DFT results

With r²SCAN, we obtain for Ba2InReO6 (space group Fm-3m) a density of 7.96 g/cm³, an energy above competing phases of 6 meV/atom, a cohesive energy of 5.49 eV/atom and a states at Fermi level of 0.45 per eV per atom.
With r2SCAN+U fit to orders, we obtain for Mn3Pd2F10 (space group P2_1/c) a magnon bandwidth by the fit to orders of 85 meV, a Curie-Weiss temperature by the fit to orders of -200 K, a magnon speed by the fit to orders of 7.2 km/s and a mean-field Néel temperature by the fit to orders of 255 K.
Calculations on Ni2Al2Si (space group P-3m1) with r²SCAN yield a net moment of 0.0 μB/atom.
Calculations on Mn3O4 (space group I41/amd) with r2SCAN+U+rVV10 yield a net moment of 0.0 μB/atom. In experiments on it, the saturation moment per atom is 0.2643 μB (spinel, single crystal, magnetometry).
With r²SCAN, we obtain for Li4Ca3Si2N6 (space group P-1) an energy of formation of -1.1 eV/atom.
Calculations on KHgBO3 (space group P2_1/m) with HSE06 yield a computed least direct gap of 3.32 eV.
Calculations on MgTiO3 (space group P-31c) (without spin polarization) with r2SCAN+U yield an energy of formation of -3.2 eV/atom. When MgTiO3 (R-3) is measured, the formation enthalpy is -1576.2 kJ/mol.
Calculations on LiBaCl3 (space group Ama2) with BEEF-vdW yield an energy of formation of -2.4 eV/atom.
With r²SCAN, we obtain for SrNiRh (space group Imma) a net moment of 0.2 μB/atom.
With r²SCAN, we obtain for Nb2VAl (space group P4_2/mmc) a net moment of 0.0 μB/atom.
With r²SCAN, we obtain for CsNaPdH2 (space group Cmcm) a computed band gap of 0.6 eV.
Calculations on cubic perovskite TlNiF3 with r2SCAN+U yield a lead of parallel spins with both orders on one structure of -60.1 meV per magnetic atom, a change of the lead of parallel spins for each 1% more volume of 1.95 meV per magnetic atom, an excess volume of parallel spins over the opposed order of 0.50 %, a size of the moments with parallel spins over that in the opposed order of 1.02, a share of the antiparallel order's lead that 1% more volume takes away of 3.3 % and a lead of the antiparallel order, with both orders on one structure of 60 meV per magnetic atom.
With r2SCAN+rVV10, we obtain for Mn2TlAsTe (space group P4/nmm) an energy of formation of -0.4 eV/atom.
Calculations on FeCoSi (space group P3m1) with r2SCAN+rVV10 yield a density of 7.45 g/cm³, an energy above competing phases of 24 meV/atom, a cohesive energy of 5.29 eV/atom and a states at Fermi level of 0.23 per eV per atom.
With r2SCAN+U, we obtain for Mn2Cr5O12 (space group Cc) an energy of formation of -2.1 eV/atom.
With r²SCAN, we obtain for Ba2PbWO6 (space group I4/m) a net moment of 0.0 μB/atom.
Calculations on LiCrVTe3 (space group R-3) with r2SCAN+rVV10 yield an energy of formation of -0.7 eV/atom.
Calculations on TlInTe2 (space group I-4m2) with HSE06 yield a computed least direct gap of 1.36 eV.
Calculations on TlSrLaCuO5 (space group Aem2) with r²SCAN yield a net moment of 0.0 μB/atom.
With r²SCAN, we obtain for ZrNbB4 (space group Immm) an energy of formation of -0.9 eV/atom.
Calculations on Cs2H17 (space group Pmm2) with r²SCAN yield a net moment of 0.0 μB/atom.
With r2SCAN+D3, we obtain for GaTe (space group R3m) an energy of formation of -0.4 eV/atom. Measurements on GaTe (C2/m) find a formation enthalpy of -78.8 kJ/mol, or -0.40835 eV/atom (298 K, calorimetry).
With r²SCAN, we obtain for NaVN2 (space group Pna2_1) a volume of 13 Å³/atom.
Calculations on TiO2-II (space group Pbcn) with HSE06 yield a computed least direct gap of 4.25 eV. In the lab, TiO2 (anatase, I41/amd) shows a smallest direct gap of 3.5 eV.
With r²SCAN, we obtain for Sc2OsSn (space group P4/mmm) a computed band gap of 0.0 eV.
With HSE06, we obtain for Bi2CoFeO6 (space group P4mm) an energy of formation of -1.3 eV/atom.
With r²SCAN, we obtain for CaMgZnN2 (space group P3m1) a computed band gap of 1.7 eV. In the lab, CaMgZnN2 (alloy, P-3m1) shows a band gap of 2.45 eV (300 K, band-to-band photoluminescence peak).
Calculations on Th2(Te2O6)(SO4)2 (space group P21/c) with HSE06 yield a computed least direct gap of 5.58 eV and a computed band gap with spin-orbit coupling of 5.44 eV.
With r²SCAN, we obtain for LiCoF4 (space group I4_1md) a largest altermagnetic splitting of 0.62 eV, a mean altermagnetic splitting of 0.035 eV and a lead of the best altermagnetic order over the best other of 14.4 meV per magnetic atom.
Calculations on Rb2Mn3Te4 (space group P4_2/mcm) with r2SCAN+rVV10 yield an energy of formation of -0.9 eV/atom.
With r²SCAN, we obtain for Li4ZnF6 (space group C2/m) an energy of formation of -3.0 eV/atom.
Calculations on Hg2S2O6 (space group R-3) with r²SCAN yield an energy of formation of -1.0 eV/atom.